DFT results

huntite-type GdFe3(BO3)4 | revPBE+D3 (remark: D3 may have made this false) | theoretical smallest direct gap: 1.13 eV
Ba6Ge25 clathrate | r²SCAN0 | V/N: 24.9 Å^3/atom
C15 TaV2 in Fd-3m | OFR2 | single-crystal elastic constant C33: 268 GPa | single-crystal elastic constant C44: 29.4 GPa | single-crystal elastic constant C66: 29.4 GPa
trigonal Cs3Bi2I6Cl3 in P-3m1 | B3LYP (remark: it relaxed far from the starting structure) | V/N: 49.8 Å^3/atom
dolerophanite (Cu2O(SO4)) | optB86b-vdW | ΔH_f: -0.99 eV per atom; vs expt.: formation enthalpy = -917 kJ/mol (powder, 298.15 K, HCl solution calorimetry)
1T-ZrS2 in P-3m1 | r²SCANh | length of lattice vector a: 3.688 Å | c-axis length: 6.108 Å; vs expt.: a = 3.68, c = 5.85 Å (CdI2 type)
cementite (Fe3C) | r²SCANh | magnetic moment: 2.02 μ_B/atom; vs expt.: saturation moment per atom = 1.2 μB (cementite, 291 K, average per Fe atom at 18 C)
C15 HfV2 | LDA | length of lattice vector a: 7.133 Å; vs expt.: a = 7.382 Å (polycrystal, 295 K, powder X-ray diffraction)
hexagonal In2BP3O12 in P6_3/m | rev-vdW-DF2 | ΔH_f: -2.18 eV per atom
rock-salt CsF in Fm-3m | revPBE | single-crystal elastic constant C33: 26.2 GPa | single-crystal elastic constant C44: 8.1 GPa | single-crystal elastic constant C66: 8.1 GPa; vs expt.: C44 = 7.58 GPa (rocksalt)
monoclinic LiV3O8 in P2_1/m | MS2 | length of lattice vector a: 6.695 Å | unit-cell parameter b: 3.556 Å | c-axis length: 11.705 Å | β angle: 104.66 deg
D022 VNi3 | vdW-DF2 | ΔH_f: -0.23 eV per atom